DFT results

compound; symmetry; system; functional; remark; result; expt.
Sc4PdNi3; R-3m; -3% biaxial strain in the (0001) plane; DFT (r2SCAN); -; "lattice constant a 4.377 Å; lattice constant c 22.82 Å; density 6.083 g/cm³; mean distance to the nearest neighbour 2.686 Å; shortest distance from Ni to its first shell of neighbours 2.680 Å; longest distance from Ni to its first shell of neighbours 3.177 Å"; -
Sc3Co2Ga; P4/mmm, #123; spins ferromagnetic; DFT (r2SCAN); -; "density of states within about 0.4 eV of the Fermi level 0.393 states/eV per atom; spin polarisation near the Fermi level 26.62 %; largest spin moment on one atom 1.253 μB"; -
L12 TaCo3; Pm-3m; -; PET-OMAD-S (machine-learned potential); -; volume 11.5 Å³/atom; volume 12.36 Å³/atom (diffraction)
C2N4O4S3; C2/c, #15; -; HSE06+D3(BJ); -; lowest optical phonon at the zone centre (negative if imaginary) 35.37 cm⁻¹; -
RbCrS2O8; P-3, #147; -; MACE-MPA-0 (machine-learned potential); -; "elastic constant C44 19.26 GPa; Poisson's ratio (Hill average) 0.178; longitudinal speed of sound in a polycrystal 4.566 km/s; transverse speed of sound in a polycrystal 2.859 km/s; elastic Debye temperature 381.9 K"; -
Co4PdPt3; Cm, #8; +2.25% shear strain between [100] and [010]; EAM (force field); -; shear stress 1.630 GPa; -
Au5Al; P4/mmm, #123; +1.6% biaxial strain in the (001) plane; EAM (force field); -; volume 17.4 Å³/atom; -
hexagonal ZnTe; P63mc, #186; +1% uniaxial strain along [11-20]; rMGGAC; -; hole mass (harmonic mean over directions) 0.323 m_e; unstrained ZnTe (F-43m): hole mass 0.6 m_e (300 K)
TaW6Ru; P4/mmm; -; SevenNet-0 (machine-learned potential); -; formation energy -0.11 eV/atom; -
CS2; P42/mnm, #136; -; rVV10; doubtful; mean electron effective mass 1.04 m_e; -
Ta2VRu3; P63/mmc; -; AM05; -; density of states within about 0.4 eV of the Fermi level 1.061 states/eV per atom; -
MgCu2SiS2TeSe; Cc; -; WC; -; density of states within about 0.4 eV of the Fermi level 0.386 states/eV per atom; -
ordered In0.8Ga0.2As; I-4, #82; on the lattice of In4GaP5; DFT (r2SCAN); -; "elastic constant C33 121.2 GPa; elastic constant C44 43.90 GPa; Poisson's ratio (Hill average) 0.349; longitudinal speed of sound in a polycrystal 4.735 km/s; transverse speed of sound in a polycrystal 2.278 km/s; elastic Debye temperature 262.3 K"; -
Sr2MgCl6; C2/m, #12; -; hybrid DFT (HSE06); -; calculated band gap 5.66 eV; -
Mn3Al2Si; Cmmm, #65; on the lattice of Mn3Al2Ge; DFT-PBEsol; -; calculated band gap 0.00 eV; -
Pb3Cd2S5; I4/mmm, #139; -; DFT (r2SCAN); -; hole mass (harmonic mean over directions) 0.262 m_e; -